formula & space group & functional & V/N [A^3/atom] & experiment \\
\hline
vacancy-ordered double perovskite Rb2PtCl6 & Fm-3m & GGA-PBEsol & 26.8 & volume = 26.82 Å³/atom (diffraction) \\
AgCu2Sn & R3m & GGA-PBEsol & 15.5 & - \\
In2GaAl3P2N4 & No. 1 & GGA-PBE & 15.2 & - \\
WMn2Al & No. 225 & GGA-PBE & 12.8 & - \\